19H-silicon carbide, (10-10) biaxial strain, ε = +1% by DFT (PBE) -> average volume per atom 10.7 Å³/atom [experimental value: unstrained SiC (P3m1): volume 10.34 Å³/atom (diffraction)]
Hf3Zr2C2N3 (space group R3m), +0.8% biaxial strain in the (0001) plane by PW91 -> mean density of states in a window of roughly ±0.2 eV centred on EF 0.240 states/eV per atom, strain energy 2.519 meV per atom, average in-plane stress (tensile positive) 4.009 GPa
CuBiSCl2 (space group Cmcm), -2% uniaxial strain along [100] by PBE+D3(BJ) -> a 3.934 Å, unit cell dimension b 12.70 Å, cell length c 8.484 Å, mass per unit volume 5.883 g/cm³, mean NN distance 2.554 Å, shortest center-to-vertex distance in the Bi coordination polyhedron 2.691 Å [experimental value: CuBiSCl2 (orthorhombic Cmcm): a = 3.978, b = 12.763, c = 8.604 Å (precession-assisted 3D electron diffraction, on the paper's own axes)]
Li-Cd-Ga compound LiCdGa2 (space group P2/m) by MACE-MPA-0 (machine-learned potential) -> average volume per atom 18.5 Å³/atom
Zr3CN2 (space group P-3m1), (11-20) biaxial strain, ε = -1.5% by PET-OMat-S (machine-learned potential) -> average volume per atom 12.2 Å³/atom
cubic K2TeCl6 (space group Fm-3m), at 2 GPa by DFT (PBEsol) -> a 9.753 Å, mass per unit volume 2.997 g/cm³, mean NN distance 2.721 Å, shortest center-to-vertex distance in the Te coordination polyhedron 2.513 Å, maximum distance from Te to its first-shell neighbors 2.513 Å, relative volume change -9.408 % [experimental value: K2TeCl6 (K2PtCl6 type (J1_1), Fm-3m) at ambient pressure: a = 10.16 Å; K2TeCl6 (phase not stated) at ambient pressure: density 2.645 g/cm³]
hafnium titanium vanadium nitride (HfTiVN3) (space group I4mm), (001) biaxial strain, ε = +1% by DFT (PBEsol) -> a 3.062 Å, cell length c 12.86 Å, mass per unit volume 8.799 g/cm³, mean NN distance 2.052 Å, shortest center-to-vertex distance in the Ti coordination polyhedron 1.990 Å, maximum distance from Ti to its first-shell neighbors 2.273 Å
Ga2InB3N6 (space group P3m1) by PET-OMat-S (machine-learned potential) -> lowest q = 0 optical phonon frequency ν_opt (minus sign if imaginary) 66.06 cm⁻¹
AuTe2I (space group Pmma), (010) biaxial strain, ε = -3% by SCAN (remark: doubtful) -> mean density of states in a window of roughly ±0.2 eV centred on EF 0.100 states/eV per atom
K2CdSe2O6 (space group R-3m), (0001) biaxial strain, ε = +0.5% by DFT (PBE) -> lowest q = 0 optical phonon frequency ν_opt (minus sign if imaginary) -53.21 cm⁻¹, average high-frequency dielectric constant 3.147, static refractive index n(0) averaged over directions 1.774, birefringence Δn (ne − no) -0.219
barium cadmium telluride (BaCd3Te4) (space group Pm-3m) by DFT (PBE) (remark: without LO-TO splitting) -> highest phonon wavenumber at q = 0 (without LO–TO splitting) 172 cm⁻¹
sodium lithium oxide (NaLiO) (space group P6_3/mmc) by DFT (LDA) -> CBM effective mass 0.42 m₀
Fe4CoNi (space group Pm) by DFT (PBEsol) -> a 2.429 Å, unit cell dimension b 3.978 Å, cell length c 6.872 Å, mass per unit volume 8.530 g/cm³, mean NN distance 2.419 Å, interaxial angle β in the conventional cell 90.25 deg
zinc(II) oxide (space group R-3m) by HSE06@PBE -> calculated band-gap energy 2.77 eV [experimental value: ZnO (P63mc): band gap 3.28 eV (powder, 300 K, photoluminescence)]
ScTaO4 (space group P-4m2), at 10 GPa by DFT (LDA) -> average volume per atom 9.7 Å³/atom
VAsCl (space group Amm2), -4.5% biaxial strain in the (100) plane by PBE+D3(BJ) (remark: doubtful) -> largest local magnetic moment (spin contribution) 0.321 μ_B